DFT results

| compound | space group | system | functional | remark | result | expt. |
|---|---|---|---|---|---|---|
| titanium orthosilicate | Cmmm | - | HSE | - | calculated bandgap energy 2.65 eV | - |
| FeB-type HfSi | Pnma | - | SevenNet-0 (machine-learned potential) | - | average volume per atom 17.2 A^3/atom | volume = 16.97 Å³/atom (diffraction) |
| zirconium(IV) bromide | P2/c | (001) in-plane biaxial strain of +1.5% | HSE06@PBE | - | calculated bandgap energy 4.21 eV | - |
| In2Cd2O5 | - | ultrathin sheet | RPBE | - | ionization potential 7.59 eV | - |
| SnZnCdO4 | Pmma | - | r²SCAN | - | calculated bandgap energy 0.88 eV | - |
| GeSb2Te4 | - | sheet | GGA-PBE | - | CBM depth below vacuum 4.17 eV | - |
| CsRbNaScF6 | P4/nmm | - | GGA-PBE | - | average volume per atom 17.5 A^3/atom | - |
| NbSeF2 | P4/mmm | - | SevenNet-l3i5 (machine-learned potential) | - | bulk modulus B 98 GPa | - |
| Al3Ga2As4Sb | R3m | (10-10) in-plane biaxial strain of +3.6% | GFN1-xTB (tight binding) | - | average volume per atom 24.3 A^3/atom | - |
| Sn5C4Ge | R3m | at 2.5 GPa | GGA-PBEsol | - | average volume per atom 17.5 A^3/atom | - |
| Ir3Se8 | R-3 | - | GGA-PBEsol | doubtful | average DOS within approximately ±0.4 eV of the Fermi level 0.288 states/eV per atom | - |
| Bi2Ru2Ba | I4/mmm | - | MACE-MPA-0 (machine-learned potential) | - | Hill shear modulus 30.53 GPa; polycrystalline Young's modulus (Hill) 78.78 GPa; stiffness matrix element C11 105.8 GPa; stiffness matrix element C12 55.59 GPa; stiffness matrix element C13 44.40 GPa; stiffness matrix element C33 75.93 GPa | - |